First-principles data

Li3TaO4 (space group Pmn21) was studied in HSE06, where its calculated bandgap energy equals 7.02 eV. When Li3TaO4 (alloy, Fm-3m) is measured, the band gap is 4.65 eV. Within DD-RSH-CAM with spin-orbit coupling, Ba₂PI (space group No. 166) is found to have a calculated bandgap energy of 2.34 eV. Within r²SCAN, Pt₃Lu₂Si (space group No. 2) is found to have a mean atomic volume of 18.4 Å³ per atom. Within PBE, OsZrSb (space group No. 216) is found to have a net magnetization of 0.00 μB per atom. Within r²SCAN, AgCo8S8 (space group Fm-3m) is found to have a maximum local magnetic moment of 1.04 Bohr magnetons, a μ_0M_s of 0.00 T, an absolute value of the spin polarization at EF of 0.0 % and an energy by which FM order is favored over the best competing order of -25 meV per magnetic atom. Sc2NH3 (space group P-3m1) was studied in r²SCAN, where its formation enthalpy equals -1.09 eV per atom. Within r2SCAN+rVV10, CuRb₂P (space group No. 63) is found to have a density of 3.88 g/cc, an E_compound − E_competing phases of -29 meV per atom and an E_coh per atom of 2.73 eV per atom. IrAgO₂ (space group No. 166) was studied in HSE06, where its calculated minimum direct band gap equals 2.01 eV and its density equals 10.43 g/cc.